{"formula": "Nb", "sg": "Im-3m", "xc": "DFT-PBEsol", "lattice constant a [Å]": 3.267, "density [g/cm³]": 8.851, "mean distance to the nearest neighbour [Å]": 2.829, "measured": "a = 3.3 Å (293 K, X-ray diffraction), density 8.6 g/cm³ (bcc, 293 K)"}
{"formula": "trigonal Zn2CdS3", "sg": "P3m1", "xc": "DFT-r2SCAN", "lattice constant a [Å]": 3.907, "lattice constant c [Å]": 19.42, "density [g/cm³]": 4.389, "mean distance to the nearest neighbour [Å]": 2.361, "shortest distance from S to its first shell of neighbours [Å]": 2.320, "longest distance from S to its first shell of neighbours [Å]": 2.532}
{"formula": "monoclinic FeLi5Si2O8", "sg": "C2", "xc": "PBE+U", "lattice constant a [Å]": 7.380, "lattice constant b [Å]": 7.486, "lattice constant c [Å]": 6.276, "β of the conventional cell [°]": 90.40}
{"formula": "Rb2Mn2Sb2O7", "sg": "Imm2", "xc": "PBE+U", "lattice constant a [Å]": 5.950, "lattice constant b [Å]": 9.879, "lattice constant c [Å]": 10.06}
{"formula": "orthorhombic HfGeO4", "sg": "Pmn21", "case": "at 20 GPa", "xc": "DFT-r2SCAN", "lattice constant a [Å]": 3.009, "lattice constant b [Å]": 9.087, "lattice constant c [Å]": 4.433, "density [g/cm³]": 8.635, "mean distance to the nearest neighbour [Å]": 1.895, "mean distance from the Ge site to its 6 nearest neighbours [Å]": 1.882}
{"formula": "InAlO3", "sg": "P63/mmc", "case": "at 3 GPa", "xc": "DFT-PBE", "lattice constant a [Å]": 3.269, "lattice constant c [Å]": 11.97, "density [g/cm³]": 5.692, "mean distance to the nearest neighbour [Å]": 1.948, "shortest distance from In to its first shell of neighbours [Å]": 2.186, "longest distance from In to its first shell of neighbours [Å]": 2.186}
{"formula": "orthorhombic RhGe", "sg": "Pnma", "xc": "DFT-r2SCAN", "lattice constant a [Å]": 5.660, "lattice constant b [Å]": 3.321, "lattice constant c [Å]": 6.432, "density [g/cm³]": 9.642, "mean distance to the nearest neighbour [Å]": 2.474, "shortest distance from Ge to its first shell of neighbours [Å]": 2.474, "measured": "a = 5.7, b = 3.25, c = 6.48 Å (diffraction, on the paper's own axes), density 9.7 g/cm³ (calculated from X-ray cell)"}
{"formula": "HfTiSe2Te2", "sg": "P3m1", "case": "-0.5% biaxial strain in the (0001) plane", "xc": "r²SCAN+D3(BJ)", "lattice constant a [Å]": 3.739, "lattice constant c [Å]": 12.90, "density [g/cm³]": 6.800, "mean distance to the nearest neighbour [Å]": 2.672, "shortest distance from Se to its first shell of neighbours [Å]": 2.551, "longest distance from Se to its first shell of neighbours [Å]": 2.636}
{"formula": "TiW", "sg": "Cmmm", "xc": "DFT-PBE", "lattice constant a [Å]": 3.173, "lattice constant b [Å]": 4.550, "lattice constant c [Å]": 4.485, "density [g/cm³]": 11.88, "mean distance to the nearest neighbour [Å]": 2.747}
{"formula": "trigonal GeIn3SbSe7", "sg": "P3m1", "case": "-1.5% biaxial strain parallel to (0001)", "xc": "rVV10", "lattice constant a [Å]": 4.015, "lattice constant c [Å]": 22.41, "density [g/cm³]": 5.794, "mean distance to the nearest neighbour [Å]": 2.777, "shortest distance from Ge to its first shell of neighbours [Å]": 2.839, "longest distance from Ge to its first shell of neighbours [Å]": 2.856}
{"formula": "orthorhombic Co2RbF7", "sg": "Cmmm", "xc": "PBE+U", "lattice constant a [Å]": 6.152, "lattice constant b [Å]": 11.14, "lattice constant c [Å]": 3.920}
{"formula": "trigonal ordered HfW0.5Mo1.5N3", "sg": "P3m1", "case": "at 6 GPa", "xc": "DFT-r2SCAN", "lattice constant a [Å]": 2.905, "lattice constant c [Å]": 17.11, "density [g/cm³]": 12.12, "mean distance to the nearest neighbour [Å]": 2.192, "shortest distance from W to its first shell of neighbours [Å]": 2.180, "longest distance from W to its first shell of neighbours [Å]": 2.191}
{"formula": "Hf4Ta3", "sg": "Imm2", "case": "at 6 GPa", "xc": "DFT (LDA)", "lattice constant a [Å]": 2.826, "lattice constant b [Å]": 4.618, "lattice constant c [Å]": 19.82, "density [g/cm³]": 16.14, "mean distance to the nearest neighbour [Å]": 2.780, "shortest distance from Hf to its first shell of neighbours [Å]": 2.761}
{"formula": "trigonal Fe5CuSe6", "sg": "P-3m1", "case": "-3% [11-20] uniaxial strain", "xc": "DFT-PBEsol", "remark": "doubtful", "lattice constant a [Å]": 3.722, "lattice constant c [Å]": 15.22, "density [g/cm³]": 7.658, "shortest distance from Cu to its first shell of neighbours [Å]": 2.537, "longest distance from Cu to its first shell of neighbours [Å]": 2.685, "mean transverse strain [%]": 1.729}
{"formula": "WMoN2", "sg": "Imm2", "case": "-2% uniaxial strain along [100]", "xc": "DFT-r2SCAN", "lattice constant a [Å]": 2.806, "lattice constant b [Å]": 5.772, "lattice constant c [Å]": 4.979, "density [g/cm³]": 12.68, "mean distance to the nearest neighbour [Å]": 2.162, "shortest distance from Mo to its first shell of neighbours [Å]": 2.172}
{"formula": "Pd3Cu3Al2", "sg": "R-3m", "case": "at 4 GPa", "xc": "DFT-r2SCAN", "lattice constant a [Å]": 4.145, "lattice constant c [Å]": 21.06, "density [g/cm³]": 8.963, "mean distance to the nearest neighbour [Å]": 2.514, "mean distance from the Al site to its 14 nearest neighbours [Å]": 2.742}